First-principles data

Ba2ZnV2O8 (No. 14) by r2SCAN+rVV10 → mean atomic volume 14.9 Å3/atom; vs experimental value: volume = 15.12 Å³/atom (diffraction)
CsCl-type RuAl by r2SCAN+D3 → total magnetic moment per atom 0.00 μ_B/atom
AlVTe2O8 (No. 14) by RPBE (remark: it relaxed far from the starting structure) → a 9.435 Å, lattice parameter b 4.975 Å, lattice parameter c 18.125 Å, lattice angle β 110.91 degrees; vs experimental value: a = 7.935 Å (298 K, X-ray diffraction, on the paper's own axes)
rock-salt MgS (Fm-3m) by PBE0 → C33 150 GPa, C44 58.3 GPa, C66 58.3 GPa
rock-salt SrS (No. 225), after r2SCAN+rVV10 structural relaxation by r2SCAN+rVV10 with independent particles and HSE06's gap, at 589 nm → refractive index n 2.15, optical anisotropy Δn 0.000; vs experimental value: refractive index = 2.107 (at 589 nm, tabulated sodium D-line value)
tetragonal KO2 (I4/mmm) by optB88-vdW → a 3.857 Å, lattice parameter c 6.656 Å; vs experimental value: a = 4.04, c = 6.704 Å (C11a type, tetragonal)
CePt (No. 63) by DFT (PBEsol) → enthalpy of formation -0.97 eV atom⁻¹; vs experimental value: formation enthalpy = -207.6 kJ/mol (298 K, high temperature calorimetry)
KPb2Cl5 (P21/c), on the r2SCAN+rVV10 structure by evGW0 (remark: it relaxed far from the starting structure) → calculated Eg^dir 5.98 eV; vs experimental value: band gap = 4.79 eV (monoclinic)
L12 ZrRh3 by DFT (r2SCAN) → shear modulus (isotropic average) 121 GPa, aggregate Young's modulus 308 GPa, isotropic transverse contraction ratio 0.277, C11 345 GPa, C12 173 GPa, C13 173 GPa
InPS4 (No. 82) by vdW-DF-cx → mean atomic volume 23.8 Å3/atom; vs experimental value: volume = 23.87 Å³/atom (diffraction)
orthorhombic Cr7C3 by vdW-DF3-opt2 → mean atomic volume 9.2 Å3/atom; vs experimental value: volume = 9.63 Å³/atom (diffraction)
Pb4V2O4(Se2O5)(SeO3)4 (No. 43) by DFT (PBEsol) → enthalpy of formation -1.30 eV atom⁻¹
CsCl-type LuPd (No. 221) by DFT (PBEsol) → a 3.394 Å; vs experimental value: a = 3.415 Å (diffraction)
Cu12Sb4S13 (No. 217) by r2SCAN+D3 → mean atomic volume 18.4 Å3/atom; vs experimental value: volume = 19.00 Å³/atom (295 K, diffraction)
NaLiHSiB3O8 (P21/c) by DFT (r2SCAN) → mean atomic volume 9.8 Å3/atom; vs experimental value: volume = 9.90 Å³/atom (298 K, diffraction)
spinel CdFe2O4 (Fd-3m) by HSEsol → m_spin(Fe) 4.03 μB
Ca2CuO3 (Immm) by DFT (r2SCAN) → calculated band gap 1.14 eV; vs experimental value: band gap = 1.7 eV (electron spectroscopy)
YIG (Y3Fe5O12) by r2SCAN+D4 → mean atomic volume 11.7 Å3/atom; vs experimental value: volume = 11.84 Å³/atom (diffraction)
CsCl-type ScIr by DFT (PBEsol) → mean atomic volume 16.2 Å3/atom; vs experimental value: volume = 16.48 Å³/atom (diffraction)
α-TeO2 by revPBE+D3 → enthalpy of formation -0.96 eV atom⁻¹; vs experimental value: formation enthalpy = -322.6 kJ/mol (298 K)
Sr2(VO)3(SeO3)5 (No. 62), geometry optimized at the r²SCAN+U level by PBE0 → calculated Eg^dir 4.79 eV
wurtzite GaN by OFR2 → enthalpy of formation -0.61 eV atom⁻¹; vs experimental value: formation enthalpy = -37.7 kcal/mol (N2 equilibrium pressure)
alpha-CoI2 by AM05 (remark: it relaxed far from the starting structure) → m_spin(Co) 0.85 μB
KTP-type TlTiO(PO4) by HSE06, corrected for spin-orbit coupling → calculated Eg^dir 4.09 eV
tetragonal BiOCl (P4/nmm) by revPBE+D3 (remark: without LO-TO splitting) → highest phonon wavenumber at q = 0 (without LO–TO splitting) 466 cm^-1
brucite Mg(OH)2 (P-3m1) by rev-vdW-DF2 → enthalpy of formation -1.82 eV atom⁻¹; vs experimental value: formation enthalpy = -925 kJ/mol (298 K)
skutterudite IrAs3 by r2SCAN0 → mean atomic volume 18.8 Å3/atom; vs experimental value: volume = 18.97 Å³/atom (diffraction)
Li2Mo2O5(SeO3)2 (No. 31) by RPBE → mean atomic volume 14.8 Å3/atom
TbPO4 (I41/amd) by BLYP → highest zone-center phonon frequency with LO-TO splitting 1112 cm^-1
KNbO3 (No. 221) by RPBE → enthalpy of formation -2.33 eV atom⁻¹; vs experimental value: KNbO3 (orthorhombic perovskite, Amm2): formation enthalpy = -1336 kJ/mol (powder, 298 K, oxide melt solution calorimetry with thermochemical cycle)
Cs3Nb2AsSe11 (Cc) by MS2 → enthalpy of formation -0.83 eV atom⁻¹
BaLa2In2Se7 (No. 55) by PBE+D3 → a 12.063 Å, lattice parameter b 12.863 Å, lattice parameter c 4.190 Å